DFT results

CaTlSCl, freestanding sheet, two monolayers in the same orientation, thallium above sulfur / HSE06 (remark: doubtful) / electron affinity 6.1 eV
Zr4FeCo (space group I422, no. 97) / MACE-MPA-0 (machine-learned potential) / formation energy -0.2 eV per atom
NbRuCoPt (space group Pmmm, no. 47) / PBEsol / volume 14 Å³ per atom
AgGa3As2Se2 (space group P-4m2, no. 115) / PET-MAD-S 1.6 (machine-learned potential) / volume 24 Å³ per atom
TaMoCu3Ni3 (space group P-6m2), 1 + 1 superlattice / MACE-MPA-0 (machine-learned potential) / formation energy 0.1 eV per atom
LaLuO3 (space group P2/m, no. 10), 1/1 SL / HSE06 / mean distance from La to its 7 nearest neighbours 2.476 Å / mean distance from Lu to its 7 nearest neighbours 2.406 Å
Nb2Co2Ga (space group P4/mbm, no. 127) / MACE-MPA-0 (machine-learned potential) / formation energy -0.2 eV per atom
Mg2Cd4S4TeSe (space group Cm, no. 8) / HSE06 / hole mass (harmonic mean over directions) 0.461 m_e
Ti4MoCo3 (space group P4/mmm, no. 123) / PBEsol / calculated band gap 0.0 eV
InCrFCl2 (space group P4/mmm, no. 123) / vdW-DF2 / magnetic moment 0.8 μB per atom
BaCa2Zn2In2 (space group R-3m, no. 166) / PBEsol / density of states within about 0.4 eV of the Fermi level 0.549 states/eV per atom
inverse Heusler Fe2CoGe / LAK / magnetic moment 1.6 μB per atom; vs observed: saturation moment per atom 1.35 μB (polycrystal, 5 K, SQUID magnetometry at 5 T)
Sr2Ag2Pd2ZnGe3 (space group P2, no. 3), 2/2 SL / HSE03 / calculated band gap 0.0 eV
CdCN2 (space group R-3m) / PET-MAD-S 1.6 (machine-learned potential) / formation energy -0.1 eV per atom
LaAlTeSe (space group Pm, no. 6), 3/3 SL / PBEsol / shear modulus (Hill average) 35.57 GPa / Young's modulus (Hill average) 88.72 GPa / Poisson's ratio (Hill average) 0.247 / longitudinal speed of sound in a polycrystal 4.235 km/s / transverse speed of sound in a polycrystal 2.455 km/s / elastic Debye temperature 273.1 K
TiIr5 (space group Cmmm, no. 65) / LDA / density of states within about 0.4 eV of the Fermi level 0.831 states/eV per atom
LaYTa2O8 (space group Cm, no. 8), 1/1 SL / r2SCAN / electron effective mass 1.19 electron masses
CrFeIr2 (space group Pmm2, no. 25) / PBEsol / formation energy -0.2 eV per atom
CuAgIn2Te4 (space group Pm, no. 6), 1/1 SL / r2SCAN / volume 32 Å³ per atom
Cd4MgHgSe4Te2 (space group Pmm2, no. 25), 1/1 SL / HSE06 / electron effective mass 0.11 electron masses
FeRuAl2 (space group P4/mmm) / SevenNet-l3i5 (machine-learned potential) / volume 13 Å³ per atom
Zr4SeS (space group C2/m, no. 12) / r2SCAN+SOC (remark: doubtful: it includes the strain energy of another functional's geometry) / formation energy -1.1 eV per atom
LaWN2 (space group P4/mmm) / HISS / calculated band gap 0.0 eV
IrCd4 (space group Ccce, no. 68) / HSE06 / calculated band gap 0.0 eV
Ni2BiSb (space group Amm2, no. 38) / r2SCAN / formation energy 0.0 eV per atom
Cu3Ni3Sn2 (space group P-6m2, no. 187), 1/1 SL / r2SCAN / volume 13 Å³ per atom
Zr6SnPb (space group P-3m1, no. 164), 2/2 SL / PET-OMat-S (machine-learned potential) / formation energy -0.3 eV per atom
CaCe3S4 (space group Cmmm, no. 65) / TM (remark: doubtful: it includes the strain energy of another functional's geometry) / formation energy -2.1 eV per atom
ZnSe (space group P42/mnm, no. 136) / MACE-MPA-0+D3(BJ) (machine-learned potential) / formation energy -0.6 eV per atom; vs observed: ZnSe (F-43m): formation enthalpy -163 kJ/mol
ZnSnAsP (space group I212121, no. 24), 1/1 SL / MACE-MPA-0 (machine-learned potential) / volume 25 Å³ per atom
Ta3Ru (space group Cmcm) / HSE06 / volume 17 Å³ per atom
Mg4ZnHgAs4 (space group P3m1), 1 + 1 superlattice / PBEsol / shear modulus (Hill average) 26.37 GPa / Young's modulus (Hill average) 69.05 GPa / elastic constant C11 104.1 GPa / elastic constant C12 49.37 GPa / elastic constant C13 34.22 GPa / elastic constant C33 100.5 GPa